First-principles data

We ran r2SCAN+D4 on SbAs (space group R3m, No. 160) and found that its K_0 is 43 GPa.
We ran r2SCAN on CaMnPF (space group P4/nmm, No. 129) and found that its K_0 is 68 GPa.
We ran r2SCAN on Sr5Cr5O14 (space group Cm, No. 8) and found that its K_0 is 123 GPa.
We ran r2SCAN on MoN2 (space group P-6m2, No. 187) and found that its K_0 is 349 GPa. When MoN2 (3-layer polytype, R3m) is measured, the bulk modulus is 77 GPa (powder, 300 K, synchrotron XRD in diamond-anvil cell).
We ran r2SCAN+rVV10 on SrCaMgP2 (space group Cmc2_1, No. 36) and found that its K_0 is 50 GPa.
We ran r2SCAN on Zr5Pb3Si (space group P6_3/mcm, No. 193) and found that its K_0 is 109 GPa.
We ran r2SCAN on In6IrO12 (space group R-3) and found that its K_0 is 170 GPa.
We ran r2SCAN on Ba3Pt2 (space group R-3) and found that its K_0 is 33 GPa.
We ran r2SCAN on BaFe2O4 (space group Cmc2_1, No. 36) and found that its K_0 is 74 GPa.
We ran r2SCAN on Zr2Pd3Cu (space group P4mm, No. 99) and found that its K_0 is 158 GPa.
When MgGa2SnN4 (space group Pc) is calculated with r2SCAN, the K_0 is 163 GPa.
We ran r2SCAN on LaRhO3 (space group Pnma) (no spin) and found that its K_0 is 191 GPa.
When Sc3Ir4Al (space group Pmmm, No. 47) is calculated with r2SCAN, the K_0 is 194 GPa.
We ran r2SCAN+rVV10 on Cd3ZnSe4 (space group P-43m) and found that its K_0 is 57 GPa.
When TiFe6Ga6 (space group Immm) is calculated with r2SCAN, the K_0 is 129 GPa.
When HfGeVO6 (space group P2/c, No. 13) is calculated with r2SCAN+U, the K_0 is 230 GPa.
When Tb3CuSnSe7 (space group P6_3, No. 173) is calculated with r2SCAN+rVV10, the K_0 is 58 GPa.
When La4Bi3Te (space group I4/mmm, No. 139) is calculated with r2SCAN+rVV10, the K_0 is 55 GPa.
When Ni6GeSb (space group P-6m2, No. 187) is calculated with r2SCAN, the K_0 is 200 GPa.
When Sc3Zr3N4 (space group C2/m) is calculated with r2SCAN, the K_0 is 161 GPa.
When Ag2CdSiSe3S (space group P1, No. 1) is calculated with r2SCAN, the K_0 is 40 GPa.
We ran r2SCAN on Cu8In (space group P-31m) and found that its K_0 is 144 GPa.
We ran r2SCAN on Ti2Zn2Al (space group Cmmm, No. 65) and found that its K_0 is 116 GPa.
We ran r2SCAN+rVV10 on NbO(AsO4) (space group P4/n, No. 85) and found that its K_0 is 67 GPa.